Calculated properties

According to OFR2, monoclinic SrTa2O6 (strontium metatantalate) [C2/m, No. 12] has a volume of 14.6 Å³ per atom. Experiment gives SrTa2O6 (Pnma) a volume of 13.12 Å³/atom (diffraction). According to PET-MAD-S 1.6+D3(BJ) (machine-learned potential), rhombohedral InSe3Y [R3m, No. 160] has a volume of 28.7 Å³ per atom. According to PBEsol, monoclinic S6Sn5 [C2/m, No. 12] has a volume of 24.8 Å³ per atom. At the PET-OMAD-S (machine-learned potential) level, tetragonal N4YZr4 [I4/m, No. 87] shows a volume of 13.6 Å³ per atom. At the r2SCAN+D3(BJ) level, triclinic In4S3Se [P1, No. 1] shows a volume of 24.6 Å³ per atom. According to PET-OMat-S (machine-learned potential), Ti4Ag3Au5 [Imm2] has a volume of 17.6 Å³ per atom. At the PBEsol level, monoclinic C5Cr8P3 [C2, No. 5] shows a volume of 9.3 Å³ per atom. At the HISS level, monoclinic CFe2La2Si2 [C2/m, No. 12] shows a volume of 17.3 Å³ per atom. At the PET-OMat-S (machine-learned potential) level, monoclinic BaSe2Te [C2/c, No. 15] shows a volume of 34.4 Å³ per atom. At the PET-OMat-S (machine-learned potential) level, tetragonal CsIn6K3 [I4mm, No. 107] shows a volume of 39.6 Å³ per atom. According to PET-OMat-S (machine-learned potential), tetragonal Sc2SeTe [P4/mmm, No. 123] has a volume of 23.3 Å³ per atom. At the MACE-MPA-0 (machine-learned potential) level, Ru4CoAl5 [P4/mmm] shows a volume of 13.2 Å³ per atom. At the MACE-MPA-0 (machine-learned potential) level, Tl2In2ZrTe4 [P-1] shows a volume of 34.3 Å³ per atom. At the r2SCAN level, trigonal Al3As4In [P3m1, No. 156] shows a volume of 24.2 Å³ per atom. At the PBEsol level, orthorhombic Fe2Hf11Ni2Zr [Amm2, No. 38] shows a volume of 18.2 Å³ per atom. According to SevenNet-l3i5 (machine-learned potential), monoclinic AsClMgO4Pb [C2/c, No. 15] has a volume of 16.4 Å³ per atom. At the PBEsol level, tetragonal KLiSe [P4/nmm, No. 129] shows a volume of 23.8 Å³ per atom. Experiment gives it a volume of 24.62 Å³/atom (diffraction). At the PET-MAD-S 1.6 (machine-learned potential) level, monoclinic C4Hf2MoN4Ta2Zr3 [C2/m, No. 12] shows a volume of 11.8 Å³ per atom. According to N12, tetragonal Ba2I2MgS2 [I4/mmm, No. 139] has a volume of 31.1 Å³ per atom. According to r2SCAN, orthorhombic Ag5Al4Co6Rh [Fmm2, No. 42] (remark: doubtful: it relaxed to a cell whose proportions differ from the given one's by over 8%) has a volume of 13.8 Å³ per atom. According to MS-B86bl, hexagonal HfSnTi [P-62m, No. 189] has a volume of 20.3 Å³ per atom. At the PET-OMat-S (machine-learned potential) level, cubic IrMgRuSn [F-43m, No. 216] shows a volume of 15.9 Å³ per atom. At the PBEsol level, K2HgTe2 [C2/m] shows a volume of 42.4 Å³ per atom. According to PBEsol, orthorhombic As2Bi2PSc5 [Imm2, No. 44] has a volume of 22.0 Å³ per atom. According to SevenNet-l3i5 (machine-learned potential), tetragonal Cs4O4Pt [I4/m, No. 87] has a volume of 26.3 Å³ per atom. According to PET-OMat-S (machine-learned potential), tetragonal Li2S4SiZn [I-4, No. 82] has a volume of 19.8 Å³ per atom. At the r2SCAN+rVV10 level, La3Co2Ni4 [C2/m] shows a volume of 18.6 Å³ per atom. According to r2SCAN, hexagonal Ga3Ge2NiSc3 [P-62m, No. 189] has a volume of 16.8 Å³ per atom. At the r2SCAN+D3(BJ) level, orthorhombic NbS8TaVW [Pmm2, No. 25] shows a volume of 18.7 Å³ per atom. According to PBEsol, cubic Pd (palladium) [Fm-3m, No. 225] has a volume of 14.6 Å³ per atom. Experiment gives it a volume of 14.75 Å³/atom (diffraction). At the PBEsol level, monoclinic CoGe4Nb4Pt3 [Pm, No. 6] shows a volume of 15.2 Å³ per atom. At the MS-B86bl level, tetragonal AlInMg6Sr [P4mm, No. 99] shows a volume of 25.8 Å³ per atom.